Task: estimate the MACE-MPA-0 (machine-learned potential) result for Fe6PtPd [Cm].
Answer: bulk modulus 152 GPa

Task: estimate the hybrid DFT (HSE06) result for Pb₆MoW₃O₁₈ [R3, No. 146] (in the unit cell of Ba₆MoW₃O₁₈).
Answer: computed band gap 3.61 eV

Task: estimate the PET-OMAD-S (machine-learned potential) result for Sn₂BiScSe₅ [Cmc2₁, No. 36].
Answer: volume 27.5 Å³ per atom

Task: estimate the M08-SO result for SnTiO₃ [R3̄c, No. 167].
Answer: computed band gap 4.75 eV
In experiments on SnTiO3 (R-3), the band gap is 1.82 eV (powder, diffuse reflectance).

Task: estimate the hybrid DFT (HSE06) result for monoclinic Ag₂CO₃ (under uniaxial strain of +2% in the [001] direction).
Answer: longest distance from Ag to its first shell of neighbours 2.468 Å

Task: estimate the GW (G₀W₀@r2SCAN) result for ZnAl₂O₄ [P4̄2m, No. 111].
Answer: computed band gap 5.87 eV

Task: estimate the DFT (r2SCAN) result for BaAuP [I4̄m2, No. 119].
Answer: density of states within about 0.2 eV of the Fermi level 0.117 states/eV per atom, shear modulus (Hill average) 29.79 GPa, Young's modulus (Hill average) 77.06 GPa, elastic constant C11 100.8 GPa, elastic constant C12 44.81 GPa and elastic constant C13 35.69 GPa

Q: What does DFT (PBEsol) give for Rb₂K₂ZnP₂ [R3̄m, No. 166]?
A: The density is 2.538 g/cm³, the mean distance to the nearest neighbour is 2.833 Å, the lattice constant a is 5.752 Å, the lattice constant c is 25.78 Å and the mean distance from the Zn site to its 2 nearest neighbours is 2.201 Å.

Task: estimate the PET-OMat-S (machine-learned potential) result for Ti₆RhCu [Pmmm, No. 47].
Answer: volume 15.9 Å³ per atom

Task: estimate the hybrid DFT (HSE06) result for BaCaMn4As4 [Pm] (+2% biaxial strain in the (001) plane, other dimensions held).
Answer: net magnetic moment 0.00 μB per atom

Q: What does DFT (PBEsol) give for Mg₅PrLu₂ [I4/mmm, No. 139] (remark: doubtful: the run may have ended in a false, metastable or unconverged electronic or spin state)?
A: The net magnetic moment is 0.32 μB per atom.

Q: What does DFT (PBEsol) give for RuB [P-6m2]?
A: The density of states within about 0.2 eV of the Fermi level is 0.269 states/eV per atom and the mean Fermi velocity is 6.718 10⁵ m/s.